DFT results

strained cells' levels (r2SCAN, without spin-orbit coupling) predicts that BeZnSn2As4 (I-4) (temperature: 300, bands: hse06, carriers: electrons, doping: 19) has an electron deformation potential of 4.9 eV.
r²SCAN predicts that Sr3Ga2As4 (C2/c) (temperature: 600, carriers: holes, doping: 19) has a p-type power factor anisotropy at 600 K (AMSET, best-axis peak over worst-axis value at the same doping) of 2.3, a maximum p-type thermoelectric figure of merit at 600 K (assumed κ_L) of 0.20, a DP constant for holes of 1.5 eV and a high-frequency dielectric constant ε_∞ used in the AMSET calculation of 9.2.
r²SCAN gives MoSi2-type Ti2Zn a formation energy of -0.18 eV per atom.
r²SCAN gives CaCu2SiSeS3 (Cm) a formation energy of -0.95 eV per atom.
r²SCAN gives Ba3Pd4Tl4 (Immm) a shear modulus μ of 16 GPa and an elastic modulus (E) of 43 GPa.
r²SCAN predicts that HfZr2C3 (Immm) has a direction-averaged CLTE at room temperature (full QHA with r2SCAN) of 6.0 ppm/°C and a proportion of the positive part of the thermal expansion coefficient α at room temperature cancelled by phonons with Grüneisen parameter γ < 0, from the r2SCAN functional of 0.00 %.
r2SCAN, with independent particles predicts that Au4Cd10As (R3m) has a thin-film extinction coefficient (k) at λ = 193 nm of 1.32 and a real part of the film's complex refractive index at 193 nm of 0.78.
HSE06 gives epsilon-Bi2O3 (Pccn) a computed VBM–CBM gap of 3.27 eV. Experiment gives Bi2O3 (monoclinic alpha (JCPDS 71-2274), P21/c) a band gap of 2.79 eV (powder, UV-vis diffuse reflectance).
r²SCAN predicts that a (201) slab of Cr3BO6 (Pnma) has an E_surf of 1.86 J/m².
HSEsol gives LaGaTe2 (P21/m) (remark: without LO-TO splitting) an ω_max(Γ) of 193 cm^-1.
r²SCAN predicts that Fe2Co2Al7 (I4/mmm) (remark: the magnetic order is undecided) has a maximum local magnetic moment of 0.86 μB, a magnetization of 0.00 T, an unsigned degree of spin polarisation at E_F of 0.00 % and an E(lowest non-FM order) − E(FM) of -2 meV per magnetic atom.
r²SCAN gives Ca5Al2 (R-3m) a magnetization M of 0.00 Bohr magnetons per atom.
r²SCAN gives Ca2TiO4 (Pbam) a formation energy of -3.34 eV per atom.
r²SCAN gives a (101) slab of Y5BS4 (C2/m) a work function φ of 2.55 eV.
phonons at Γ and the response to a field (r2SCAN) predicts that Cu2InGaTe4 (I-4) (temperature: 600, bands: hse06, carriers: holes, doping: 19) has an ε_static as supplied to AMSET of 13.9 and an effective polar optical phonon energy of 21 meV.
r2SCAN with the gap of HSE06, with independent particles gives Ba3In2O6 (I4/mmm) a thin-film extinction coefficient (k) at λ = 532 nm of 0.00 and a real part of the film's complex refractive index at 532 nm of 2.10.
r2SCAN+U, at 300 K with vibrations predicts that Fe9O10 (P-1) has a mean atomic volume at room temperature including lattice vibrations from r2SCAN with a Hubbard U correction of 10.57 Å³ per atom.
phonons alone in r2SCAN, at 300 K predicts that Ba4LaO5 (I4) has an electron MFP at room temperature (r²SCAN, incl. SOC correction if any) of 7.1 nm and an electron-phonon resistivity ρ_e-ph at room temperature of 49.33 μΩ cm.
r²SCAN predicts that a (0001) slab of ε-Fe3C has an E_surf of 2.52 J/m².
r²SCAN predicts that PbTa2O6 (C2/c) has a largest principal value of the r2SCAN BTE lattice thermal conductivity tensor at room temperature of 5.25 W/(m·K).
r2SCAN+rVV10 predicts that antifluorite Mg2Ge (Fm-3m) has a K_0 of 57 GPa. Experimentally, it has a bulk modulus of 54.6 GPa (Voigt average from measured stiffnesses).
HSE06 gives SrLaCuS3 (Pnma) a computed VBM–CBM gap of 2.03 eV. Experimentally, SrLaCuS3 (alloy, Pnma) has a band gap of 1.86 eV (diffuse reflectance).
r2SCAN, for the best-conducting or the mean polarisation predicts that Nb4AlC3 (P63/mmc) (remark: above a zero of ε1 at 0.87 eV that is too damped to count) has a first plasmon energy E_p (best-conducting or mean polarisation) of 22.31 eV.
r²SCAN predicts that MgTaRu2 (Fm-3m) has a magnetization M of 0.00 Bohr magnetons per atom.
Boltzmann equation in r2SCAN predicts that ScCrO3 (R3c) (temperature: 300) (remark: without scattering by spins) has an average κ_L at room temperature (BTE, r2SCAN) of 21.42 W/(m·K), a minimum over directions of the r2SCAN lattice thermal conductivity (LTC) at room temperature of 20.81 W/(m·K) and a ratio of the largest to the smallest principal lattice thermal conductivity at room temperature calculated with r2SCAN of 1.09.
r2SCAN, intrinsic part, bands filled at 300 K predicts that ScNb3C4 (Cmmm) has a collinear spin Hall conductivity from r2SCAN with spins parallel to the spin current of 108 ħ/e S/cm and a σ_SH (r2SCAN) of -177 ħ/e S/cm.
r²SCAN predicts that a (10-10) slab of KLi2P (P6/mmm) has an E_surf of 0.31 J/m².
r²SCAN gives Ta3B2 (P4/mbm) a photon-energy span of the hyperbolic band of 0.00 eV, a chroma of 2, a perceptual lightness L* of 77, a CIE a* of 0.00, a CIELAB yellow-blue coordinate b* of 2 and a lowest of the three principal plasma energies of 4.31 eV.
Boltzmann transport at a constant relaxation time (r2SCAN's bands fitted to HSE06's, with spin-orbit coupling) gives BaSrZnP2 (Cmc21) (temperature: 900, bands: hse06, doping: 19) a Seebeck coefficient at 900 K and a hole concentration of 10¹⁹ cm⁻³ in the constant relaxation time approximation of 460 uV/K, a hole inertial (conductivity) effective mass at 900 K for p = 10¹⁹ cm⁻³ of 0.78 m0, a complexity factor at 900 K under 10¹⁹ cm⁻³ hole doping of 1.9, a (S²σ)_max for hole doping (CRTA, τ = 10 fs, T = 900 K) of 39.6 μW/(cm K²), a peak thermoelectric power factor (PF) for holes along the most favourable axis at 900 K with a constant relaxation time of 10 fs of 56.1 μW/(cm K²) and a p-type power factor anisotropy at 900 K (best-axis peak over worst-axis value at the same doping) of 2.6.
r²SCAN predicts that double perovskite Ca3WO6 has a static dielectric constant ε_0 of 23.9. When it is measured, the static permittivity is 15.3 (polycrystal, microwave dielectric measurement).
MPB, on r2SCAN with the gap of HSE06 predicts that Sr5Ta4O15 (P-3m1) has a smallest centre-to-centre separation of a waveguide pair at λ = 450 nm of 751 nm.
time-dependent r2SCAN predicts that AgHg2AlS4 (I-42m) has a position of the main maximum of −Im(1/ε) in TD-DFT of 17.8 eV.